Calculated properties

WNbTa2O8 in Pmmm, orthorhombic
functional: PBEsol
mean density of states in a window of roughly ±0.4 eV centred on E_F: 0.431 states/eV per atom

Pd3TaTi2Si2Ge in Pm, monoclinic
functional: PBEsol
ΔE_f: -0.76 eV/atom

ZrHfSSe3 in Pm, monoclinic, ultrathin sheet, 1 layer
functional: LDA
theoretical min. direct gap: 0.454 eV

Al2GaAsSb2 in P3m1, trigonal
functional: PBE
elastic tensor component C44: 28.09 GPa
Hill-averaged Poisson ratio: 0.249
theoretical Vickers hardness (H_v, empirical model): 4.737 GPa
longitudinal sound velocity v_l (polycrystalline): 4.620 km/s
polycrystalline transverse sound velocity: 2.672 km/s
Debye temperature derived from elastic moduli: 291.3 K

alpha-tungstic oxide in P4/nmm, tetragonal, neutral oxygen vacancy defect (next to 2 W), under -1% of biaxial strain in the (001) plane, 32-atom cell, O-rich
functional: PBE
remark: doubtful: it includes the strain energy of another functional's geometry
formation enthalpy: 3.51 eV

CdSiAs2 (cadmium silicon arsenide) in R3m, rhombohedral, (11-20) slab, 4.2 Å film
functional: PBE
surface energy per unit area: 0.19 J m-2

nisbite (nickel diantimonide), (010) slab, 15.9 Å film
functional: PBE
mean density of states in a window of roughly ±0.2 eV centred on E_F: 0.504 states/eV per atom

Cd2HgZnS4 in P3m1, Ag substituting for Hg, 1 in 4
functional: PBEsol
lattice parameter along the a axis: 4.011 angstrom
cell length c: 13.32 angstrom
mean distance between the dopant and its 4 nearest neighbours: 2.462 angstrom
ΔV_atom/V_atom: -1.049 %

CoCdBr4, ultrathin sheet
functional: LDA
work function φ: 6.11 eV

AlGaTeO6 in P-42_1m, tetragonal, (100) slab, 9.1 Å film
functional: HSE06@PBE
theoretical band-gap energy: 2.74 eV

CuPt-ordered In0.5Al0.5P in R3m, rhombohedral
functional: r2SCAN
theoretical min. direct gap: 2.156 eV
experimental value: In0.5Al0.5P (alloy, F-43m): smallest direct gap = 2.69 eV (film, 5 K)

TiZrN2Cl2 in Pmm2, orthorhombic
functional: MACE-MPA-0+D3(BJ) (machine-learned potential)
mean atomic volume: 18.3 Å^3/atom